Compound, Symmetry, Method, Theoretical band gap [eV], measured
CsNbW2O9, "Cmm2, no. 35", HSE06, 3.74, -
Mg6Ni16Si7, Fm-3m, r2SCAN, 0.00, -
Mg3TeO6, "R-3, no. 148", DD-r2SCANH with spin-orbit coupling, 6.96, -
Cs2Ge2Se5, "C2/c, no. 15", HSE06, 2.70, -
As4Te3S3, "P21, no. 4", DD-r2SCANH with spin-orbit coupling, 1.82, -
SbPSe3, "R3m, no. 160", HSE06, 0.71, -
NbSe2Cl2, "C2/m, no. 12", HSE06, 2.06, -
BiInTeSe2, R3m, HSE06+D3, 0.68, -
HgSn(BO3)2, "R-3, no. 148", HSE06, 3.50, -
RhTl2, "I4/mcm, no. 140", PBE, 0.00, -
ScAlC, "Cmcm, no. 63", r2SCAN, 0.00, -
SbF3, Ama2, HSE06, 5.80, optical gap = 4.3 eV (UV-vis-NIR absorption edge)